Within LDA, Ag2Cu3AuSn2 (Pm) (-1% biaxial strain in the (001) plane) is found to have an a-axis length of 4.902 angstrom, a cell parameter along the b axis of 4.413 angstrom, a unit-cell edge length c of 5.757 angstrom, a ρ of 11.21 g/cm³, an average nearest-neighbour interatomic distance of 2.713 angstrom and a shortest Cu–neighbor distance in the first coordination shell of 2.666 angstrom. Within r²SCAN+D3(BJ), ordered SnS1.5Se0.5 (Cm) (under an applied pressure of 1.5 GPa) is found to have an a-axis length of 24.16 angstrom, a cell parameter along the b axis of 3.681 angstrom, a unit-cell edge length c of 6.368 angstrom, a ρ of 5.014 g/cm³, an average nearest-neighbour interatomic distance of 2.583 angstrom and a shortest Se–neighbor distance in the first coordination shell of 2.672 angstrom. Within r²SCAN, BiNbTe4 (Imma) is found to have an a-axis length of 7.668 angstrom, a cell parameter along the b axis of 8.896 angstrom, a unit-cell edge length c of 12.19 angstrom, a ρ of 6.487 g/cm³, an average nearest-neighbour interatomic distance of 2.862 angstrom and a shortest Te–neighbor distance in the first coordination shell of 2.810 angstrom. rhombohedral B4C was studied in LDA, where its a-axis length equals 5.573 angstrom, its unit-cell edge length c equals 11.96 angstrom, its ρ equals 2.567 g/cm³ and its average nearest-neighbour interatomic distance equals 1.601 angstrom. In experiments on B4C (R-3m), a = 5.6, c = 12.12 Å and the density is 2.52 g/cm³ (boron carbide type). Within PBEsol, Ga3AsSb2 (P3m1) (+2.4% uniaxial strain along [1-100]) is found to have an a-axis length of 4.291 angstrom, a unit-cell edge length c of 10.29 angstrom, a ρ of 5.423 g/cm³, an average nearest-neighbour interatomic distance of 2.553 angstrom, a shortest Sb–neighbor distance in the first coordination shell of 2.619 angstrom and a distance from antimony to the furthest atom in its first coordination sphere of 2.654 angstrom. ordered In1.5Ga1.5N2As (Cm) ((001) biaxial strain, ε = +2%) was studied in PBEsol, where its a-axis length equals 13.72 angstrom, its cell parameter along the b axis equals 3.608 angstrom, its unit-cell edge length c equals 8.602 angstrom, its ρ equals 6.158 g/cm³, its average nearest-neighbour interatomic distance equals 2.108 angstrom and its shortest Ga–neighbor distance in the first coordination shell equals 1.931 angstrom. Within r²SCAN, In6Se7 (P21/m) is found to have an a-axis length of 9.526 angstrom, a cell parameter along the b axis of 4.094 angstrom, a unit-cell edge length c of 17.91 angstrom, a ρ of 6.011 g/cm³, an average nearest-neighbour interatomic distance of 2.726 angstrom and a lattice angle β of the conventional cell of 100.9 °. Measurements on it find a = 9.433 Å (on the paper's own axes). TmCoAl (Amm2) was studied in PBE, where its a-axis length equals 8.366 angstrom, its cell parameter along the b axis equals 5.339 angstrom and its unit-cell edge length c equals 9.128 angstrom.